First-principles data

crystal, symmetry, system, method, remark, result, observed
Nb10CoIr, C2/m, -, MACE-MPA-0 (machine-learned potential), doubtful: the cell and its end members may not have kept one structure, Nb5Ir–Nb5Co mixing energy (Cmmm endmembers as reference) -7.050 meV/atom, -
ScAu2Sb, I4/mmm, -, mBEEF, -, ΔH_f -0.63 eV per atom, -
Hf6Al3CN2, C2/m, -, r2SCAN-L, -, DOS within ~0.4 eV of E_F 0.310 states/eV per atom, -
V3Mo, Immm, -, PET-OMAD-S (machine-learned potential), -, lowest optical phonon frequency at Γ (imaginary shown as negative) 189.0 cm^-1, -
KSeBiS, Cm, -, r2SCAN meta-GGA, -, V/N 32.0 Å³ per atom, -
Mg2SnGeN4, Pmn2_1, -, r2SCAN meta-GGA, without LO-TO splitting, highest Γ-point phonon frequency 729 cm^-1, -
Ga4PSb3, P3m1, -, r2SCAN+SOC, -, DOS within ~0.2 eV of E_F 0.028 states/eV per atom, -
MoP2, C2/m, +1.5% biaxial strain in the (001) plane, PET-OMat-S (machine-learned potential), -, V/N 15.0 Å³ per atom, -
Rb2NaAgTiS4, C222, -, HLE17, -, electron effective mass 2.37 mₑ, -
TiZrSnC, P6_3mc, -, MACE-MPA-0 (machine-learned potential), -, bulk modulus B 140 GPa, -
B2 MnZn, Pm-3m, -, HSE06 hybrid DFT, -, V/N 15.6 Å³ per atom, volume 14.47 Å³/atom (diffraction)
half-Heusler CoNbSb, -, on the lattice of CoZnSb, HISS, -, calculated energy gap 0.00 eV, -
LiZnSBr, P3m1, -, r2SCAN meta-GGA, -, isotropic average of the lattice thermal conductivity tensor at 300 K 7.947 W/mK; lattice thermal conductivity perpendicular to the c axis at 300 K 9.328 W/mK; κ_ph ∥ c at 300 K 5.184 W/mK; directionally averaged lattice thermal conductivity at 300 K without isotope scattering 8.228 W/mK, -
rhombohedral NaN3, -, -, r2SCAN meta-GGA, -, "relative permittivity ε_r (electronic contribution, averaged over directions) 2.272; isotropically averaged refractive index n(λ → ∞) 1.508; extraordinary minus ordinary refractive index 0.404", "electronic permittivity 2.2, refractive index 1.38 (in the basal plane), size of the birefringence 0.36 (at 589 nm)"
RuPtCoNi5, P4/mmm, -, HSE06 hybrid DFT, -, ΔH_f -0.12 eV per atom, -
TeO3, Pnna, -, DFT (PBEsol), without LO-TO splitting, highest Γ-point phonon frequency 799 cm^-1, -